When MgAl2O4 (spinel, Fd-3m) is measured, the shear modulus is 108 GPa (single crystal, 298 K, Hill average from single-crystal elastic constants) and the Young's modulus is 240 GPa (ceramic, sintered, about 5% porosity). At the SevenNet-0 (machine-learned potential) level, magnesium aluminate (MgAl2O4) (Imma) shows an isotropic shear modulus μ (Hill approximation) of 109.6 GPa and a VRH Young's modulus of 275.5 GPa.
According to PET-OMat-S (machine-learned potential), TiNiSi (F-43m) has an isotropic shear modulus μ (Hill approximation) of 90.14 GPa, a VRH Young's modulus of 222.3 GPa, a second-order elastic constant C11 of 256.3 GPa, a second-order elastic constant C12 of 80.24 GPa, a second-order elastic constant C44 of 91.58 GPa and a νH of 0.233.
According to SevenNet-0 (machine-learned potential), LaAs (P63/mmc) (started as wurtzite) has an isotropic shear modulus μ (Hill approximation) of 9.63 GPa, a VRH Young's modulus of 26.89 GPa and an energy relative to the rock-salt phase of 240.0 meV atom⁻¹.
According to PET-OMat-S (machine-learned potential), WCr2B3 (Amm2) has an isotropic shear modulus μ (Hill approximation) of 180.6 GPa and a VRH Young's modulus of 447.9 GPa.
At the PET-OMat-S (machine-learned potential) level, Ti4V2CN (P-3m1) shows an isotropic shear modulus μ (Hill approximation) of 48.94 GPa, a VRH Young's modulus of 132.3 GPa, a second-order elastic constant C11 of 254.8 GPa, a second-order elastic constant C12 of 140.2 GPa, a second-order elastic constant C13 of 68.91 GPa and a second-order elastic constant C33 of 271.8 GPa.
According to PET-OMat-S (machine-learned potential), palladium(II) selenide (PdSe) (P42/mmc) has an isotropic shear modulus μ (Hill approximation) of 12.44 GPa, a VRH Young's modulus of 35.34 GPa, a second-order elastic constant C11 of 97.82 GPa, a second-order elastic constant C12 of 39.04 GPa, a second-order elastic constant C13 of 88.64 GPa and a second-order elastic constant C33 of 160.9 GPa.
At the MACE-MPA-0+D3(BJ) (machine-learned potential) level, Mg2Zn4SSe5 (P3m1) shows an isotropic shear modulus μ (Hill approximation) of 21.85 GPa, a VRH Young's modulus of 58.42 GPa, a second-order elastic constant C11 of 90.47 GPa, a second-order elastic constant C12 of 47.23 GPa, a second-order elastic constant C13 of 37.66 GPa and a second-order elastic constant C33 of 111.7 GPa.
According to PET-OMat-S (machine-learned potential), Ca3Ag3P2As (P-6) has an isotropic shear modulus μ (Hill approximation) of 38.19 GPa, a VRH Young's modulus of 95.48 GPa, a second-order elastic constant C11 of 114.0 GPa, a second-order elastic constant C12 of 39.66 GPa, a second-order elastic constant C13 of 38.43 GPa and a second-order elastic constant C33 of 112.3 GPa.
According to GFN1-xTB (tight binding), In2AlP3 (I-4m2) has an isotropic shear modulus μ (Hill approximation) of 27.44 GPa, a VRH Young's modulus of 72.83 GPa, a second-order elastic constant C11 of 113.2 GPa, a second-order elastic constant C12 of 42.41 GPa, a second-order elastic constant C13 of 58.02 GPa and a second-order elastic constant C33 of 88.55 GPa.
At the SevenNet-0 (machine-learned potential) level, YTaPt2 (Amm2) shows an isotropic shear modulus μ (Hill approximation) of 33.05 GPa, a VRH Young's modulus of 92.77 GPa, a νH of 0.403, a polycrystalline longitudinal sound velocity of 3.791 km/s, a vt (polycrystal) of 1.526 km/s and a Debye temperature derived from elastic moduli of 191.8 K.
According to LDA, K2AgAlCl6 (Fm-3m) has an isotropic shear modulus μ (Hill approximation) of 13.28 GPa, a VRH Young's modulus of 36.15 GPa, a second-order elastic constant C11 of 72.45 GPa, a second-order elastic constant C12 of 28.57 GPa and a second-order elastic constant C44 of 9.38 GPa.
As measured, Ag (Fm-3m) has a shear modulus of 29.5 GPa, a Poisson's ratio of 0.37 (polycrystal, 295 K), a longitudinal speed of sound of 3704 m/s (isotropic, derived from tabulated elastic moduli) and a transverse speed of sound of 1.61 km/s (isotropic). As measured, Ag (fcc, Fm-3m) has a Young's modulus of 76 GPa (annealed). At the PET-OMAD-S (machine-learned potential) level, 2H-silver (initially HCP) shows an isotropic shear modulus μ (Hill approximation) of 40.97 GPa, a VRH Young's modulus of 109.8 GPa, a structural energy difference ΔE relative to the fcc phase of 6.94 meV atom⁻¹, a νH of 0.341, a polycrystalline longitudinal sound velocity of 3.967 km/s and a vt (polycrystal) of 1.951 km/s.
At the rVV10 level, SnSc2Te4 (R-3m) (on the lattice of GeSc2Te4) shows an isotropic shear modulus μ (Hill approximation) of 22.23 GPa, a VRH Young's modulus of 57.35 GPa, a second-order elastic constant C11 of 77.77 GPa, a second-order elastic constant C12 of 27.34 GPa and a second-order elastic constant C13 of 31.57 GPa.
According to PET-MAD-S 1.6 (machine-learned potential), Hg5Se2Te3 (R3m) has an isotropic shear modulus μ (Hill approximation) of 10.19 GPa, a VRH Young's modulus of 28.21 GPa, a second-order elastic constant C11 of 60.62 GPa, a second-order elastic constant C12 of 32.61 GPa, a second-order elastic constant C13 of 28.18 GPa and a second-order elastic constant C33 of 67.57 GPa.
Experiment gives Fe (Im-3m) a Young's modulus of 210 GPa (welded). Experiment gives Fe (α bcc, Im-3m) a shear modulus of 82 GPa. Experiment gives Fe (α, bcc, Im-3m) a Poisson's ratio of 0.29. At the SevenNet-l3i5 (machine-learned potential) level, Fe (Fm-3m) shows an isotropic shear modulus μ (Hill approximation) of 68.88 GPa, a VRH Young's modulus of 174.2 GPa, a second-order elastic constant C11 of 139.8 GPa, a second-order elastic constant C12 of 114.9 GPa, a second-order elastic constant C44 of 174.4 GPa and a νH of 0.264.
According to MACE-MPA-0 (machine-learned potential), Ba2BiNbO6 (Fm-3m) has an isotropic shear modulus μ (Hill approximation) of 43.77 GPa, a VRH Young's modulus of 118.2 GPa, a second-order elastic constant C11 of 236.2 GPa, a second-order elastic constant C12 of 78.48 GPa, a second-order elastic constant C44 of 28.87 GPa and a νH of 0.350.
According to SevenNet-0 (machine-learned potential), BaInO2I (Cmcm) has an isotropic shear modulus μ (Hill approximation) of 14.61 GPa, a VRH Young's modulus of 38.11 GPa, a νH of 0.304, a polycrystalline longitudinal sound velocity of 3.194 km/s, a vt (polycrystal) of 1.695 km/s and a Debye temperature derived from elastic moduli of 188.4 K.
According to PET-OMAD-S (machine-learned potential), B6P5As (Cm) has an isotropic shear modulus μ (Hill approximation) of 127.5 GPa, a VRH Young's modulus of 300.1 GPa, a νH of 0.177, a theoretical Vickers hardness (Hv, empirical model) of 19.25 GPa, a polycrystalline longitudinal sound velocity of 9.724 km/s and a vt (polycrystal) of 6.092 km/s.
Measurements on Te (P3221) find a shear modulus of 15.7 GPa (A8), a Young's modulus of 41.369 GPa and a Poisson's ratio of 0.33 (hexagonal). At the PBE+D3(BJ) level, trigonal tellurium (P3221) shows an isotropic shear modulus μ (Hill approximation) of 23.68 GPa, a VRH Young's modulus of 58.25 GPa, a ΔE relative to P3121 of 0.00 meV atom⁻¹ and a νH of 0.230.
At the MACE-MPA-0 (machine-learned potential) level, NbRu2Co (P4/mmm) shows an isotropic shear modulus μ (Hill approximation) of 93.39 GPa, a VRH Young's modulus of 249.5 GPa, a second-order elastic constant C11 of 326.1 GPa, a second-order elastic constant C12 of 198.2 GPa, a second-order elastic constant C13 of 218.9 GPa and a second-order elastic constant C33 of 359.4 GPa.
Experimentally, Ge (Fd-3m) has a shear modulus of 56.6 GPa (diamond, isotropic polycrystal average), a Young's modulus of 131.6 GPa (isotropic aggregate from single-crystal elastic constants), a C11 of 128.9 GPa (single crystal, 298 K), a C12 of 48 GPa (single crystal, 300 K) and a C44 of 67.1 GPa (at room temperature, by ultrasonic waves, on a single crystal). According to PBEsol+D3(BJ), diamond-cubic germanium (Fd-3m) has an isotropic shear modulus μ (Hill approximation) of 50.10 GPa, a VRH Young's modulus of 122.0 GPa, a second-order elastic constant C11 of 120.4 GPa, a second-order elastic constant C12 of 47.70 GPa and a second-order elastic constant C44 of 62.12 GPa.
According to GFN1-xTB (tight binding), SiSn (P3m1) has an isotropic shear modulus μ (Hill approximation) of 21.05 GPa, a VRH Young's modulus of 56.52 GPa, a second-order elastic constant C11 of 91.23 GPa, a second-order elastic constant C12 of 47.22 GPa, a second-order elastic constant C13 of 41.56 GPa and a second-order elastic constant C33 of 95.20 GPa.
According to PET-OMat-S+D3(BJ) (machine-learned potential), HfZrSnS6 (P3m1) has an isotropic shear modulus μ (Hill approximation) of 26.88 GPa, a VRH Young's modulus of 66.29 GPa, a second-order elastic constant C11 of 137.5 GPa, a second-order elastic constant C12 of 34.75 GPa, a second-order elastic constant C13 of 10.76 GPa and a second-order elastic constant C33 of 45.72 GPa.
According to PET-OMAD-S (machine-learned potential), Ga6PAs5 (P3m1) has an isotropic shear modulus μ (Hill approximation) of 38.07 GPa, a VRH Young's modulus of 95.74 GPa, a second-order elastic constant C11 of 124.5 GPa, a second-order elastic constant C12 of 40.31 GPa, a second-order elastic constant C13 of 32.17 GPa and a second-order elastic constant C33 of 133.7 GPa.